compound  space group  case  functional  remark  result  lab value
Ge3NbO8  P-4m2, #115  using the Hf3NbO8 cell parameters  SCAN  -  density of states within about 0.4 eV of the Fermi energy 0.142 states/eV per atom  -
W3MoS4Te4  Pm, #6  -  r²SCAN+D3(BJ)  -  density of states within about 0.4 eV of the Fermi energy 0.275 states/eV per atom  -
NbVN2  Pmma  -  vdW-DF-cx  -  density of states within about 0.4 eV of the Fermi energy 0.338 states/eV per atom  -
HfZrTi2Si8  Amm2, #38  -  LDA  -  density of states within about 0.4 eV of the Fermi energy 0.274 states/eV per atom  -
Co3ZnN  Pm-3m, #221  spin-paired calculation  r2SCAN  -  density of states within about 0.4 eV of the Fermi energy 1.150 states/eV per atom  -
MnP-type PtSi  -  -  LDA  -  density of states within about 0.4 eV of the Fermi energy 0.244 states/eV per atom  -
La5Pb3  P6_3/mcm, #193  -  PBE+D3(BJ)  -  density of states within about 0.4 eV of the Fermi energy 1.090 states/eV per atom  -
W3CrO12  P4/mmm, #123  using the W3MoO12 cell parameters  PBEsol  doubtful  density of states within about 0.4 eV of the Fermi energy 0.320 states/eV per atom  -
Ti2V4TaNbSi8  Amm2, #38  uniaxial [100] strain of -1.6%  LDA  -  density of states within about 0.4 eV of the Fermi energy 0.629 states/eV per atom  -
Ba3IrMn2O9  R3m, #160  -4.5% (0001) biaxial strain  PBE  doubtful  density of states within about 0.4 eV of the Fermi energy 0.298 states/eV per atom; spin polarization ratio near the Fermi energy -42.85 %  -
NdSb  I4/mmm, #139  -  PBE  -  density of states within about 0.4 eV of the Fermi energy 4.676 states/eV per atom; maximum local spin moment 3.244 Bohr magnetons  NdSb (antiferromagnetic phase of rock salt structure, Fm-3m): ordered moment 2.9 μB (for Nd)
delta3-MoN  -  +1% (0001) biaxial strain  BLYP  doubtful: the average over energy may be far from the value at the Fermi level itself, and can even change the other way  density of states within about 0.4 eV of the Fermi energy 0.399 states/eV per atom  -